Calculated properties

At the r2SCAN meta-GGA level, SiO2 (space group P21) (at 16 GPa) (remark: without LO-TO splitting) shows a highest Γ-point phonon frequency of 1315 cm^-1. In the lab, SiO2 (P42/mnm) at ambient pressure shows a highest zone-centre phonon of 966.2 cm⁻¹ (Raman).

According to PET-OMat-S+D3(BJ) (machine-learned potential), ZnIn2S2Se2 (space group P1) (under 8 GPa pressure) has a lowest optical-branch frequency at the BZ center (negative for an imaginary mode) of 67.99 cm^-1.

At the HSE06 hybrid DFT level, KNa2Au3SbP (space group R3m) (-0.8% biaxial strain parallel to (0001)) shows a computed energy gap of 0.63 eV.

At the r2SCAN meta-GGA level, ThCr2Si2-type ScCo2Si2 shows a calculated density of 5.431 g/cm3, an average nearest-neighbor distance of 2.358 Å, a cell length a of 3.747 Å, a cell parameter along the c axis of 9.538 Å and a Co-site bond length averaged over the 4 nearest neighbours of 2.222 Å.

According to DFT (PBEsol), CoNi (space group Pm-3m) has a net magnetic moment μ of 1.13 μ_B/atom. Experimentally, CoNi (alloy, Fm-3m) has a saturation moment per atom of 1.235 μB (magnetic induction).

At the PET-MAD-S 1.6+D3(BJ) (machine-learned potential) level, KCl2F (space group P4/mmm) (remark: without LO-TO splitting) shows a highest Γ-point phonon frequency of 482 cm^-1.

At the DFT (PBEsol) level, K2CaSnS4 (space group P2/m) shows an effective mass of electrons of 0.23 m0.

According to DFT (PBEsol), Nb2PtNi (space group P4/mmm) has a heat of formation of -0.43 eV atom⁻¹.

According to HSE06 hybrid DFT, Mg2Hg2SSe3 (space group P3m1) (remark: without LO-TO splitting) has a highest Γ-point phonon frequency of 347 cm^-1.

At the DFT (PBEsol) level, NaAlS2 (space group I-4m2) shows an εs of 11.9.

At the DFT (PBEsol) level, Ru5Ge (space group P2/m) (+2% uniaxial deformation along [010]) (remark: doubtful: it relaxed to a cell whose proportions differ from the given one's by over 8%) shows a volume per atom of 13.7 A^3/atom.

According to DFT-LDA, AlB3Sb3As (space group Pm) (remark: doubtful: it includes the strain energy of another functional's geometry) has a heat of formation of 0.34 eV atom⁻¹.

At the HISS+SOC level, CsLi2Cl3 (space group P-4m2) shows a maximum zone-centre vibrational frequency of the computational cell of 398.6 cm^-1.

At the DFT-LDA level, Pb3SSe2 (space group P-3m1) shows a volume per atom of 26.5 A^3/atom.

At the DFT-LDA level, KYS2 (space group R-3m) (+2% biaxial strain parallel to (11-20)) shows a total energy per atom referenced to zero strain of 6.057 meV per atom and an average in-plane stress (tensile positive) of 2.011 GPa.

At the GFN1-xTB (tight binding) level, Ge3Si (space group R3m) (+2% biaxial strain parallel to (0001)) shows a volume per atom of 24.4 A^3/atom.

According to r2SCAN meta-GGA, HfZrSe2Te2 (space group P3m1) has a mean density of states in a window of roughly ±0.2 eV centred on EF of 0.099 states/eV per atom.

According to HSE12s, ZrIr2Zn (space group P4/mmm) (-1.5% biaxial strain in the (110) plane) has a mean density of states in a window of roughly ±0.2 eV centred on EF of 0.134 states/eV per atom, a total energy per atom referenced to zero strain of 9.299 meV per atom and an average in-plane stress (tensile positive) of -6.626 GPa.

At the r2SCAN meta-GGA level, CaCo2P2 (space group I4/mmm) shows a mean density of states in a window of roughly ±0.2 eV centred on EF of 0.427 states/eV per atom, an electron spin polarization in an energy window around EF of 20.84 % and a maximum atom-resolved spin moment of 0.735 Bohr magnetons. Experimentally, it has an ordered moment of 0.32 μB (collapsed tetragonal, powder, for Co, neutron diffraction).

At the r2SCAN meta-GGA level, IrRh3 (space group Pm-3m) shows a cell length a of 3.810 Å, a calculated density of 15.04 g/cm3 and an average nearest-neighbor distance of 2.694 Å.

At the r2SCAN meta-GGA level, Mg2Sn2Se3Te (space group Cm) (remark: doubtful) shows an εs of 84.2.

At the r2SCAN+rVV10 level, Ba2Ni (space group R-3m) shows a computed energy gap of 0.00 eV.

At the DFT (PBEsol) level, Ni3In2Au (space group P6/mmm) shows an elastic tensor component C33 of 221.8 GPa, an elastic tensor component C44 of 39.64 GPa, an orientationally averaged unscreened plasma frequency of 4.995 eV, an intraband plasma frequency ωp (E ∥ ab) of 4.325 eV, a free-carrier plasma energy in the c direction of 6.120 eV and an orientation-averaged ρλ product of 9.884 10⁻¹⁶ Ω m².

According to HSE06 hybrid DFT, delta-NbNi3 (-0.8% biaxial strain parallel to (010)) has a mean density of states in a window of roughly ±0.2 eV centred on EF of 0.404 states/eV per atom, a total energy per atom referenced to zero strain of 2.153 meV per atom and an average in-plane stress (tensile positive) of -3.514 GPa.

At the DFT-LDA level, Zr2PdSi2 (space group P4/mbm) (remark: doubtful: it includes the strain energy of another functional's geometry) shows a heat of formation of -0.99 eV atom⁻¹.

According to LAK, TaWNb2C4 (space group Pmm2) (at the lattice parameters of TaWMo2C4) has a mean density of states in a window of roughly ±0.2 eV centred on EF of 0.572 states/eV per atom.

According to DFT-LDA, MgZrIrAl (space group F-43m) (remark: without LO-TO splitting) has a highest Γ-point phonon frequency of 339 cm^-1.

According to HISS, Cu2Al2Te2SeS (space group P1) has a volume per atom of 23.5 A^3/atom.

According to PBEsol0, Rh2As2SeS (space group Pm) (remark: doubtful: it includes the strain energy of another functional's geometry) has an energy of mixing ΔE_mix (reference states: RhAsS and RhAsSe, both in space group Pmn21) of 11.92 meV per atom.

At the MACE-MPA-0 (machine-learned potential) level, Sn6SiO8 (space group F-43m) (remark: without LO-TO splitting) shows a highest Γ-point phonon frequency of 763 cm^-1.

At the GLLB-SC level, BaSrSc4S4Se4 (space group C222) (under 4 GPa pressure) shows a computed minimum direct band gap of 3.834 eV.

According to HSE06 hybrid DFT, Sc3CoAl3Ge2 (space group P-62m) (+1.5% biaxial strain parallel to (10-10)) has a volume per atom of 17.1 A^3/atom.